First-principles data

HSE06+D3(BJ) predicts that TiSe2 (R-3m) has a calculated band gap of 0.0 eV. In the lab, TiSe2 (1T, normal (undistorted) phase, P-3m1) shows a band gap of 0.08 eV (single crystal, ARPES).
r2SCANh gives B5AlN4P2 (R3) a calculated band gap of 3.3 eV.
HSEsol gives Cu1 S4 Zn3 (P-43m) a calculated band gap of 0.0 eV.
HSEsol predicts that hexagonal close-packed Ar has a calculated band gap of 10.2 eV. In experiments on Ar (Fm-3m), the band gap is 14.2 eV (exciton series limit in absorption and reflection).
M08-SO predicts that C2H3AuClN (P21/m) (at 0.5 GPa) has a calculated band gap of 6.7 eV.
evGW@r2SCAN gives C2H12F6N6Ti (C2/m) (-1.2% equibiaxial strain in (001)) a calculated band gap of 8.7 eV.
optPBE-vdW gives Ni2CoCuIn8 (P422) a calculated band gap of 0.0 eV.
MS1 predicts that Al1 As2 In3 N2 (Cm) has a calculated band gap of 0.0 eV.
r2SCAN+rVV10 gives Ge1 O1 Te1 (P2_1/m) a calculated band gap of 0.0 eV.
HSE06 predicts that Mn3 Se2 Sn2 (R-3m) has a calculated band gap of 0.0 eV.
LDA predicts that Ga1 Na1 Te2 (P-4m2) (-0.5% equibiaxial strain in (001)) (remark: doubtful: the gap is so narrow that the bands may be crossed or inverted) has a calculated band gap of 0.1 eV.
r2SCANh predicts that alpha-Bi2SeO5 has a calculated band gap of 4.0 eV.
LDA predicts that Bi2 Li1 Na1 Se4 (P2/m) has a calculated band gap of 0.9 eV.
OFR2 gives Co5 Ir1 Ta1 Ti1 (Pmm2) a calculated band gap of 0.0 eV.
HSE06 predicts that OsCoSn4 (I422) has a calculated band gap of 0.0 eV.
B3LYP predicts that Al6 As2 P1 Sb3 (Cm) has a calculated band gap of 1.8 eV.
r2SCAN0 gives Cl6 Cu1 In1 Ti1 (P312) (+1.5% equibiaxial strain in (0001)) a calculated band gap of 2.3 eV.
PBEsol gives Cs2ScI5 (P4/mmm) (-0.75% uniaxial strain along [001]) a calculated band gap of 1.8 eV.
HSE12s+SOC predicts that Ta3W (Immm) (+5.4% shear strain between [100] and [010]) has a calculated band gap of 0.0 eV.
HSE06 gives C6 Ge3 Ta2 Ti1 (P3m1) (in the unit cell of Ta2TiSi3C6) a calculated band gap of 0.0 eV.
B3LYP predicts that C6H4BrNO (P21) (at 4 GPa) has a calculated band gap of 2.8 eV.
RS-DDH gives As1 Cl6 Cs1 (F-43m) (in the unit cell of CsVCl6) a calculated band gap of 4.5 eV.
HSE06 predicts that Mo1 Pt2 Se8 V1 (P2/m) has a calculated band gap of 0.0 eV.
HSE06+D3(BJ) gives Cl4 H2 Si2 (P2_1/c) a calculated band gap of 5.8 eV.